[DFT-PBEsol] SnSi2Ge3 (I-4m2, #119): mean atomic volume = 24 A^3/atom
[rVV10] zinc-blende tin monosulfide: calculated E_gap = 0.0 eV [lab value: SnS (orthorhombic, Pnma): band gap = 1.08 eV]
[PET-MAD-S 1.6 (machine-learned potential)] MgZn2S2Se (P3m1): mean atomic volume = 22 A^3/atom
[optB86b-vdW] Nb2CN (P4/mmm) (remark: doubtful: it includes the strain energy of another functional's geometry): energy relative to the R-3m ordering = 34.11 meV atom⁻¹
[SevenNet-0 (machine-learned potential)] Cu3NaO2 (R-3m, #166): E_f = -0.7 eV/atom
[DFT-PBE] β-gallium nitride: calculated E_gap = 1.6 eV [lab value: band gap = 3.3 eV (cubic)]
[optB88-vdW] ordered Sn0.6Ge0.4 (R-3m, #166): D(E) averaged from about 0.2 eV below to about 0.2 eV above EF = 0.538 states/eV per atom
[DFT-PBEsol] Ga3Co2Ir (P4/mmm, #123), under 6 GPa pressure: magnetic moment per atom = 0.1 μB/atom
[SCAN] YS (Fm-3m), on the lattice of ScS: D(E) averaged from about 0.2 eV below to about 0.2 eV above EF = 0.357 states/eV per atom, average Fermi velocity = 10.65 10⁵ m/s
[DFT (LDA)] vacancy-ordered double perovskite potassium hexachlorotitanate, uniaxially strained by +0.8% along [110]: calculated Eg (direct) = 1.965 eV
[GW (G0W0@PBE)] LiF (Fm-3m), at 6 GPa: calculated Eg (direct) = 14.29 eV [lab value: LiF (rock salt, Fm-3m) at ambient pressure: band gap = 13.7 eV (mostly low-temperature values)]
[DFT-r2SCAN] TaCr3Ag2O8 (P6_3mc, #186): calculated lowest unoccupied minus highest occupied band energy on the Brillouin-zone sampling grid (can exceed the band gap, 0 if smaller than 0.1 eV) = 1.44 eV
[DFT (LDA)] ordered Ta0.25Nb0.75Se2 (P2/m, #10), uniaxially strained by +1.5% along [100]: D(E) averaged from about 0.4 eV below to about 0.4 eV above EF = 0.629 states/eV per atom
[HSE06@PBE] Zr2InRbO6 (I-42m, #121), under 6 GPa pressure: calculated Eg (direct) = 3.327 eV
[PET-OMAD-S (machine-learned potential)] ordered PbS0.5Se0.5 (Fd-3m, #227): E_f = -0.5 eV/atom
[MACE-MPA-0 (machine-learned potential)] InGaPBi (Pmm2, #25) (remark: doubtful: it relaxed to a cell whose proportions differ from the given one's by over 8%): GH = 13.53 GPa, VRH-averaged elastic modulus E = 37.02 GPa, Poisson's ratio (Voigt–Reuss–Hill average) = 0.368, isotropic aggregate VP = 3.281 km s⁻¹, polycrystalline transverse sound velocity = 1.497 km s⁻¹, θD from the mean sound velocity = 163.1 K
[DFT-r2SCAN] Ti2CN (R-3m, #166), strained +2.25% in shear between [0001] and [11-20]: D(E) averaged from about 0.2 eV below to about 0.2 eV above EF = 0.321 states/eV per atom, average Fermi velocity = 6.157 10⁵ m/s, total energy per atom referenced to zero strain = 3.376 meV atom⁻¹, stress in shear = 4.795 GPa
[WC] W3GeSn5 (Fmm2, #42): D(E) averaged from about 0.2 eV below to about 0.2 eV above EF = 0.313 states/eV per atom
[PET-MAD-S 1.6 (machine-learned potential)] GaIn2N3 (P3m1, #156), strained +4.5% in shear between [1-100] and [0001]: total energy per atom referenced to zero strain = 4.930 meV atom⁻¹, stress in shear = 2.459 GPa
[DFT-PBEsol] nickel(II) bromide, 2D sheet, +1% in-plane uniaxial strain perpendicular to the shortest lattice vector: ionization potential = 5.8 eV
[r2SCAN+D3(BJ)] SnZr2HfTe8 (Cm, #8): mean atomic volume = 31 A^3/atom
[PBE+D3] SnSi5C6 (P3m1, #156), +2.25% equibiaxial strain in (0001): direction-averaged hole mass mh (harmonic mean) = 0.636 m0
[DFT-PBEsol] Cu2AgNi (R-3m, #166): D(E) averaged from about 0.2 eV below to about 0.2 eV above EF = 0.531 states/eV per atom, average Fermi velocity = 5.471 10⁵ m/s, spin polarisation of the electronic states near the Fermi level = -12.76 %, maximum site-projected spin moment = 0.158 μB, direction-averaged ωp = 6.292 eV, ab-plane unscreened plasma frequency = 6.415 eV
[RPBE] ordered InSe0.5S0.5, 2D sheet, ε_biax = -1.5% in plane (remark: doubtful): ionization potential = 6.2 eV
[DFT-PBEsol] RbAsTe2 (P4/mbm, #127), keeping the KAsTe2 lattice: D(E) averaged from about 0.2 eV below to about 0.2 eV above EF = 0.683 states/eV per atom
[SevenNet-l3i5+D3(BJ) (machine-learned potential)] InGaS2 (P-6m2): second-order elastic constant C44 = 5.67 GPa, Poisson's ratio (Voigt–Reuss–Hill average) = 0.338
[SevenNet-0 (machine-learned potential)] Zr2NO (R-3m): E_f = -2.0 eV/atom
[DFT-PBEsol] BiNbBaNaO6 (F-43m, #216), under 16 GPa pressure: D(E) averaged from about 0.2 eV below to about 0.2 eV above EF = 0.163 states/eV per atom
[r2SCAN+D3(BJ)] ordered Sb2S1.5Se1.5 (P2_1/m, #11), -0.5% equibiaxial strain in (001): mean atomic volume = 26 A^3/atom
[DFT-PBE] NiPt3Si4 (Pm, #6), -1% equibiaxial strain in (001): D(E) averaged from about 0.2 eV below to about 0.2 eV above EF = 0.302 states/eV per atom, total energy per atom referenced to zero strain = 2.512 meV atom⁻¹, avg. in-plane stress (+ = tension) = -2.664 GPa
[DFT-PBE] Pb2SO5 (C2/m, #12), -1% equibiaxial strain in (001): mean atomic volume = 16 A^3/atom [lab value: unstrained Pb2SO5 (C2/m): volume = 15.39 Å³/atom (diffraction)]
[DFT-PBEsol] AlBNAs (R3m, #160), -0.75% equibiaxial strain in (0001): softest optical mode frequency at q = 0 (negative if unstable) = 151.5 1/cm